DFT results

HSE06 predicts that Ba1 Mg2 O8 P2 in No. 148 has an electronic dielectric constant of 2.69, an index of refraction of 1.64, a birefringence δ of 0.003, a below-bandgap Fresnel reflectance of 0.059 and an electronic polarizability of 13.5 Å³ per formula unit.
HSE06 predicts that Br4 Fe3 O4 Sb2 in No. 64 has an electronic dielectric constant of 4.04, an index of refraction of 2.01, a birefringence δ of 0.164, a below-bandgap Fresnel reflectance of 0.113 and an electronic polarizability of 33.9 Å³ per formula unit.
r2SCAN gives Na3 O1 S3 V1 in No. 36 an electronic dielectric constant of 3.83, a lattice contribution to the permittivity ε_latt of 4.35, an index of refraction of 1.96, a birefringence δ of 0.248, a below-bandgap Fresnel reflectance of 0.105 and an electronic polarizability of 19.5 Å³ per formula unit.
r²SCAN+U and HSE06 predicts that MnFeF4 in Pnc2 (remark: has imaginary modes) has an electronic dielectric constant of 2.36, an index of refraction of 1.54, a birefringence δ of 0.015, a below-bandgap Fresnel reflectance of 0.045, an electronic polarizability of 5.64 Å³ per formula unit and an ω_LO,max of 514 cm-1.
r2SCAN gives alpha-P₃N₅ in No. 15 an electronic dielectric constant of 3.78, a lattice contribution to the permittivity ε_latt of 4.26, an index of refraction of 1.94, a birefringence δ of 0.120, a below-bandgap Fresnel reflectance of 0.103 and an electronic polarizability of 11.3 Å³ per formula unit.
HSE06 predicts that O5 Sr3 Ti1 in No. 140 has an electronic dielectric constant of 3.51, an index of refraction of 1.87, a birefringence δ of 0.039, a below-bandgap Fresnel reflectance of 0.093 and an electronic polarizability of 14.8 Å³ per formula unit.
HSE06 gives O6 Ru1 Sr2 Tm1 in No. 14 an electronic dielectric constant of 4.82, an index of refraction of 2.19, a birefringence δ of 0.017, a below-bandgap Fresnel reflectance of 0.140 and an electronic polarizability of 17.9 Å³ per formula unit.
r²SCAN and r²SCAN+rVV10 gives Pb1 Sn1 Te2 in No. 160 an electronic dielectric constant of 19.9, a lattice contribution to the permittivity ε_latt of 19.4, an index of refraction of 4.46, a birefringence δ of 0.381, a below-bandgap Fresnel reflectance of 0.402 and an electronic polarizability of 28.2 Å³ per formula unit. Experimentally, Pb0.50Sn0.50Te (alloy, NaCl type, Fm-3m) has an electronic permittivity of 39.3 (4.5e+20 carriers per cm³, 300 K, p-type, Drude fit, infrared reflectivity).
r²SCAN and HSE06 predicts that Cu1 Ge2 O7 Sr2 in No. 113 has an electronic dielectric constant of 3.04, an index of refraction of 1.74, a birefringence δ of 0.050, a below-bandgap Fresnel reflectance of 0.073, an electronic polarizability of 17.3 Å³ per formula unit and an ω_LO,max of 849 cm-1.
r2SCAN gives In1 Nb1 O6 Sr2 in No. 14 an electronic dielectric constant of 4.33, a lattice contribution to the permittivity ε_latt of 20.5, an index of refraction of 2.08, a birefringence δ of 0.009, a below-bandgap Fresnel reflectance of 0.123 and an electronic polarizability of 16.9 Å³ per formula unit.
HSE06 predicts that pseudobrookite MgTi₂O₅ has an electronic dielectric constant of 4.30, an index of refraction of 2.07, a birefringence δ of 0.108, a below-bandgap Fresnel reflectance of 0.122 and an electronic polarizability of 11.3 Å³ per formula unit. In the lab, it shows a refractive index of 2.11 (at 589 nm, least principal value).
r2SCAN predicts that O6 Pb2 Ti1 Zr1 in No. 107 (remark: has imaginary modes) has an electronic dielectric constant of 6.02, an index of refraction of 2.45, a birefringence δ of 0.051, a below-bandgap Fresnel reflectance of 0.177, an electronic polarizability of 20.3 Å³ per formula unit and an ω_LO,max of 809 cm-1. Measurements on PbZr0.5Ti0.5O3 (alloy, P4mm) find a refractive index of 2.54 (film, ellipsometry at 633 nm). Measurements on PbZr0.5Ti0.5O3 (perovskite, P4mm) find an electronic permittivity of 5.64 (film, spectroscopic ellipsometry).